First-principles data

Q: What does PBE give for cubic MnNiRhSn [No. 216]?
A: The mean atomic volume is 14.9 Å3/atom.

Task: estimate the r2SCAN result for monoclinic Na₄Fe₇O₁₂ [No. 5].
Answer: mean atomic volume 10.6 Å3/atom

Task: estimate the r2SCAN result for EuTh2As2 [R-3m].
Answer: mean atomic volume 30.2 Å3/atom

Q: What does r2SCAN+U give for rhombohedral praseodymium cobaltite [No. 167]?
A: The mean atomic volume is 11.0 Å3/atom.
In the lab, PrCoO3 (Pm-3m) shows a volume of 10.80 Å³/atom (diffraction).

Task: estimate the r2SCAN+rVV10 result for U3O8 [P-62m].
Answer: mean atomic volume 15.0 Å3/atom
When U3O8 (C222) is measured, the volume is 15.08 Å³/atom (diffraction).

Task: estimate the PBE result for hexagonal Ti₅Ga₄ [No. 193].
Answer: mean atomic volume 16.2 Å3/atom
In the lab, Ti5Ga4 (P63/mcm) shows a volume of 16.21 Å³/atom (diffraction).

Task: estimate the r2SCAN result for orthorhombic K₄MoO₄(SO₄) [No. 22].
Answer: mean atomic volume 18.2 Å3/atom

Q: What does PBEsol give for tetragonal Ni₆GaSe₂ [No. 107]?
A: The mean atomic volume is 12.8 Å3/atom.

Task: estimate the PBE result for TmPt2Sn [P63/mmc].
Answer: mean atomic volume 20.1 Å3/atom

Task: estimate the r2SCAN+U result for rhombohedral NiPuCl₆ [No. 148].
Answer: mean atomic volume 24.9 Å3/atom

Task: estimate the r2SCAN result for orthorhombic LaAuSn [No. 62].
Answer: mean atomic volume 25.9 Å3/atom

Q: What does r2SCAN give for orthorhombic Hf₃Pt₂Ge₃ [No. 63]?
A: The mean atomic volume is 17.4 Å3/atom.

Task: estimate the PBE result for Cu2B3PS4 [I-4m2].
Answer: mean atomic volume 13.9 Å3/atom

Task: estimate the r2SCAN result for RbMnSb2 [I4/mmm].
Answer: mean atomic volume 33.1 Å3/atom

Q: What does r2SCAN give for tetragonal strontium lanthanum aluminate [No. 107]?
A: The mean atomic volume is 12.7 Å3/atom.

Q: What does PBEsol give for rhombohedral LiVNi₂Sb₂ [No. 160]?
A: The mean atomic volume is 16.1 Å3/atom.

Task: estimate the r2SCAN+rVV10 result for monoclinic AlF₃·H₂O [No. 8].
Answer: mean atomic volume 9.8 Å3/atom

Task: estimate the r2SCAN+rVV10 result for CsBaCl3 [Pnma].
Answer: mean atomic volume 35.2 Å3/atom

Q: What does r2SCAN+rVV10 give for trigonal ordered Ta₁.₅Nb₀.₅B₂S [No. 156]?
A: The mean atomic volume is 13.2 Å3/atom.

Q: What does r2SCAN give for cubic MnBe₄P [No. 216]?
A: The mean atomic volume is 8.3 Å3/atom.

Task: estimate the r2SCAN result for tetragonal BaLaMnO₄ [No. 123].
Answer: mean atomic volume 14.6 Å3/atom

Task: estimate the r2SCAN+rVV10 result for rock-salt cesium bromide.
Answer: mean atomic volume 47.1 Å3/atom

Q: What does r2SCAN give for tetragonal divanadium hydride [No. 136]?
A: The mean atomic volume is 9.6 Å3/atom.

Task: estimate the r2SCANh result for tetragonal LiMgBN₂ [No. 119].
Answer: mean atomic volume 12.5 Å3/atom

Task: estimate the r2SCAN0 result for BaF2 [P4/nmm].
Answer: mean atomic volume 17.9 Å3/atom
In experiments on BaF2 (Fm-3m), the volume is 19.86 Å³/atom (diffraction).

Q: What does r2SCAN+U give for triclinic CoAuF₆ [No. 2]?
A: The mean atomic volume is 13.7 Å3/atom.

Q: What does vdW-DF3-opt2 give for Au3SBr [R3m]?
A: The mean atomic volume is 25.3 Å3/atom.

Task: estimate the r2SCAN result for orthorhombic RbLa₂CuS₄ [No. 63].
Answer: mean atomic volume 26.6 Å3/atom

Q: What does r2SCAN give for hexagonal BeReN₂ [No. 186]?
A: The mean atomic volume is 8.7 Å3/atom.

Task: estimate the r2SCAN+U result for trigonal NaNiGaF₆ [No. 149].
Answer: mean atomic volume 12.4 Å3/atom

Q: What does vdW-DF-cx give for hexagonal SmO(OH) [No. 186]?
A: The mean atomic volume is 11.3 Å3/atom.

Task: estimate the r2SCAN result for Ba3BiN [Pm-3m].
Answer: mean atomic volume 34.1 Å3/atom